{"compound": "Y₂AsI₂", "space_group": "R-3m", "method": "vdW-DF-cx", "formation energy [eV/atom]": -1.56}
{"compound": "Ca₆TeO₆(O₂)₃", "space_group": "R-3", "method": "DFT-r2SCAN", "calculated band gap [eV]": 2.65}
{"compound": "2e15 cm⁻³ doped (GeSi)(Si) of thickness 1.38 µm", "method": "VASP (mBJ)", "remark": "an upper limit", "log10 of the tunnelling current at breakdown [A/cm²]": -20}
{"compound": "palladium phosphide Pd₆P", "space_group": "I4/mmm", "system": "(100) face", "method": "DFT-r2SCAN", "surface energy [J/m2]": 1.55}
{"compound": "α-LiFeO2-type LiInO₂", "method": "r2SCAN+rVV10", "density-of-states mass of the electrons [mₑ]": 0.31, "electron mass in the lightest direction [mₑ]": 0.31, "electron mass in the heaviest direction [mₑ]": 0.32, "electrons' distance to the next band at their edge [eV]": 3.48, "density-of-states mass of the holes [mₑ]": 5.46, "hole mass in the lightest direction [mₑ]": 0.88}
{"compound": "Ba4ZnN3F", "space_group": "I4mm", "system": "(110) surface", "method": "DD-RSH-CAM, with the vacuum from r2SCAN+rVV10", "ionisation energy by DD-RSH-CAM [eV]": 2.58, "electron affinity by DD-RSH-CAM [eV]": 1.43}
{"compound": "BaZn(CO₃)₂", "space_group": "R-3", "method": "DFT-r2SCAN", "electronic permittivity by r2SCAN": 2.90}
{"compound": "cubic YOF", "space_group": "F-43m", "method": "a calculation of Ce³⁺'s light (PBEsol ΔSCF and a learned potential's force constants)", "width of each of Ce³⁺'s two emission bands at 300 K [meV]": 182}
{"compound": "beryllium gallium aluminum iodide Be₃Ga₇AlI₁₆", "space_group": "P1", "method": "r2SCAN+rVV10, averaged at 300 K", "mean hole mass [mₑ]": 1.94}
{"compound": "praseodymium hydride Pr₄H", "space_group": "Pm-3m", "method": "DFT-r2SCAN", "density [g/cm³]": 6.50, "states at Fermi level [per eV per atom]": 0.836}
{"compound": "lithium palladium hydride Li₃Pd₂H₃", "space_group": "I4/mmm", "system": "(001) face", "method": "DFT-r2SCAN", "work function [eV]": 2.36}
{"compound": "samarium rhodium boride SmRh₃B₂", "space_group": "P6/mmm", "method": "DFT-r2SCAN", "density [g/cm³]": 10.01, "energy above competing phases [meV/atom]": 7, "states at Fermi level [per eV per atom]": 0.38}
{"compound": "PbAl2S4", "space_group": "Cccm", "experimental value": "PbAl2S4 (tetragonal): density 4.05 g/cm³ (X-ray density)", "method": "DFT-r2SCAN", "density [g/cm³]": 3.95, "cohesive energy [eV/atom]": 4.24}
{"compound": "RbBa₃(N₃)Te₃", "space_group": "P2/m", "system": "Hᵢ center", "method": "the study of a defect (r2SCAN, against HSE06's band edges)", "defect's formation energy in mid-gap, under the growth that favours it [eV]": 1.75, "formation energy of interstitial H⁺ at the valence-band top [eV]": 0.73}
{"compound": "HF with O=C(O)C(F)(F)C(F)(F)F at 225 °C and 1000 Pa", "method": "PySCF (B3LYP, small basis)", "remark": "the pressure is the additive's, beside 1,000 Pa of HF", "helper's saddle energy on nitride [eV]": -0.46, "helper's share of the nitride's rate": 0.51, "helper's saddle energy on oxide [eV]": 0.11, "log10 of the selectivity for nitride": 2.30}
{"compound": "MgTiW3N6", "space_group": "P-31m", "method": "DFT-r2SCAN", "formation energy [eV/atom]": -1.03}
{"compound": "ZrNi2Si2", "space_group": "I4/mmm", "experimental value": "volume 13.61 Å³/atom (diffraction)", "method": "DFT-r2SCAN", "volume [Å³/atom]": 13.6}
{"compound": "nickel copper antimonide NiCuSb₂", "space_group": "P-3m1", "system": "(10-10) face, without spin polarization", "method": "DFT-PBE", "surface energy [J/m2]": 0.65}
{"compound": "AcOI", "space_group": "P4/nmm", "method": "r2SCAN+D4", "calculated band gap [eV]": 4.27}
{"compound": "lanthanum scandium oxide LaScO₃", "space_group": "R3c", "experimental value": "LaScO3 (perovskite, Pnma): density 5.786 g/cm³ (from unit-cell volume)", "method": "DFT-r2SCAN", "density [g/cm³]": 5.77, "cohesive energy [eV/atom]": 7.11}
{"compound": "intermetallic Y₂IrAu₂", "space_group": "I4/mmm", "method": "r2SCAN+rVV10", "net magnetic moment [μB/atom]": 0.00}
{"compound": "yttrium zirconium selenide Y₂ZrSe₅", "space_group": "Pnma", "method": "DFT-r2SCAN", "volume [Å³/atom]": 23.5}
{"compound": "Mg in Al16Ga16In4N36", "method": "VASP (HSE06 on PBE+U geometries)", "level above the valence edge [eV]": 0.3432, "barrier to hole capture [eV]": 0.00616, "log10 of the hole capture coefficient [cm³/s]": -5.09, "luminescence energy [eV]": 2.76}
{"compound": "barium hafnium selenide BaHfSe₃", "space_group": "P6₃/mmc", "method": "DFT-PBE", "formation energy [eV/atom]": -1.61}